First-principles data

Compound  Symmetry  Case  Method  Result  lab value
double perovskite Ca2InTaO6  -  -  DFT-HSE06  average volume per atom 12.5 Å³/atom  -
LiBaCuSnS4  I-4  -  r²SCAN+rVV10  average volume per atom 23.1 Å³/atom  -
Hf9C4N6  P-1  interstitial helium atom  DFT-r2SCAN  single-atom helium binding energy in the host -0.65 eV; relaxation volume Ω_rel of an interstitial helium atom 1.5 Å^3; net spin moment change of the simulation cell after inserting one helium atom 0.00 μ_B  -
Ba3Bi4O12  Im-3m  -  DFT-r2SCAN  crystal density 7.63 g cm⁻³; E_hull (compound itself excluded from the hull) 21 meV atom⁻¹; atomisation energy per atom 4.34 eV/atom; DOS(E_F) 0.08 per eV per atom  -
NaF2  Pnnm  (101) surface plane  HSE06, as a correction to r²SCAN+rVV10  HSE06-calculated ionization energy (IE) 9.66 eV; EA (HSE06, most stable surface) 5.37 eV  -
TiGeSi  Fdd2  -  DFT-r2SCAN  crystal density 5.53 g cm⁻³; E_hull (compound itself excluded from the hull) 97 meV atom⁻¹; atomisation energy per atom 4.83 eV/atom; DOS(E_F) 0.36 per eV per atom  -
half-Heusler titanium cobalt antimonide  F-43m  -  DFT-r2SCAN  crystal density 7.57 g cm⁻³; E_hull (compound itself excluded from the hull) -277 meV atom⁻¹; atomisation energy per atom 4.62 eV/atom  -
Ni2CuAl  P4/mmm  -  DFT-r2SCAN  modulus of rigidity 91 GPa; elastic modulus 235 GPa  -
Dy4Mg7Ge6  C2/m  -  DFT-r2SCAN  bulk modulus K 67 GPa  -
CsRbSc4Hf6N12  Pmma  -  DFT-r2SCAN  net spin moment 0.00 μB per atom  -
MnV2O3  C2/m  -  DFT-HSE06  calculated direct gap E_g^dir 2.80 eV  -
KNaCaNbAs3  Pnma  -  DFT-r2SCAN  E_f -0.78 eV/atom  -
BeGeSb2  I-42d  -  DFT-HSE06  calculated VBM–CBM gap 0.52 eV  -
B11C12N9  P-6m2  -  DFT-r2SCAN  bulk modulus K 128 GPa  -
Cs3Li2CuSeS2  Pmmn  -  DD-RSH-CAM with spin-orbit coupling  calculated DD-RSH-CAM direct–fundamental gap difference E_g,dir − E_g 0.01 eV  -
RbLiMg2I6  P-31m  -  r²SCAN+rVV10  E_f -1.33 eV/atom  -
BaCu2TiS4  P2_1/c  -  r²SCAN+rVV10  modulus of rigidity 20 GPa; elastic modulus 51 GPa  -
Cu2ReCl6  R-3  -  optB88-vdW  E_f -0.75 eV/atom  -
BiF3  P63/mmc  -  r²SCAN+D4  average volume per atom 12.1 Å³/atom  BiF3 (Fm-3m): volume = 12.09 Å³/atom (295 K, diffraction)
Mo6Ru3PtN2  R32  -  DFT-r2SCAN  calculated VBM–CBM gap 0.00 eV  -
X2-scandium oxyorthosilicate  C2/c  -  DFT-HSE06  average volume per atom 11.8 Å³/atom  -
Tl3In(PO4)4  P2/m  -  DFT-HSE06  calculated VBM–CBM gap 2.88 eV  -
Ag3Ge5As4P2  I-42m  -  DFT-r2SCAN  average volume per atom 21.3 Å³/atom  -
AgCuMgSiTe4  Pc  carriers: holes  HSE06 with spin-orbit coupling where it matters, averaged at 300 K, over all directions  ⟨m_h*⟩ (HSE06) 0.53 m_0  -